First-principles data

SevenNet-l3i5 (machine-learned potential) gives Ta$_{4}$ON (I$\bar{4}$m2) a volume per atom of 13.6 Å^3/atom.

r2SCAN meta-GGA gives InAlB2P4 (Pmm2) (at 10 GPa) a volume per atom of 15.6 Å^3/atom.

r2SCAN meta-GGA gives Cs$_{2}$Li$_{4}$Br$_{5}$Cl (I$\bar{4}$2m) (P = 1.5 GPa) a volume per atom of 27.3 Å^3/atom.

HSE06 hybrid DFT gives ZnAlAsO (Pca2$_{1}$) a volume per atom of 16.5 Å^3/atom.

vdW-DF3-opt2 predicts that AlGaN2 (Cmmm) has a volume per atom of 11.6 Å^3/atom.

r2SCAN meta-GGA predicts that ZrNiSi (P$\bar{6}$2m) has a volume per atom of 14.9 Å^3/atom.

SevenNet-0 (machine-learned potential) predicts that Ti2NbCuAl4 (Pmmm) has a volume per atom of 15.7 Å^3/atom.

DFT (PBEsol) predicts that GeSiC (Imm2) (uniaxially strained by +3% along [100]) has a volume per atom of 14.4 Å^3/atom.

PET-OMat-S (machine-learned potential) gives Ti$_{3}$WN$_{2}$ (Imm2) a volume per atom of 12.5 Å^3/atom.

r2SCAN meta-GGA predicts that Ba$_{2}$VO$_{4}$ (I4/mmm) (+3% equibiaxial strain in (100)) has a volume per atom of 15.8 Å^3/atom.

PET-OMat-S (machine-learned potential) gives CaZn$_{2}$P$_{2}$ (P$\bar{3}$m1) a volume per atom of 19.4 Å^3/atom. When it is measured, the volume is 19.31 Å³/atom (diffraction).

r2SCAN meta-GGA gives HgZn$_{4}$Te$_{5}$ (R3m) (uniaxially strained by -1.5% along [1$\bar{1}$00]) a volume per atom of 29.7 Å^3/atom.

PET-OMat-S (machine-learned potential) gives WTiSiGe$_{3}$ (Amm2) a volume per atom of 15.3 Å^3/atom.

r2SCAN+D3(BJ) gives SrGaN (P4/nmm) (-2% uniaxial strain along [100]) a volume per atom of 18.2 Å^3/atom.

GFN1-xTB (tight binding) gives platinum disulfide (PtS$_{2}$) (R$\bar{3}$m) (-2.4% equibiaxial strain in (0001)) (remark: doubtful: it relaxed to a cell whose proportions differ from the given one's by over 8%) a volume per atom of 16.6 Å^3/atom. In the lab, unstrained PtS2 (P-3m1) shows a volume of 18.26 Å³/atom (diffraction).

r2SCAN+rVV10 predicts that Nb2PtS4Se2 (P3m1) has a volume per atom of 20.4 Å^3/atom.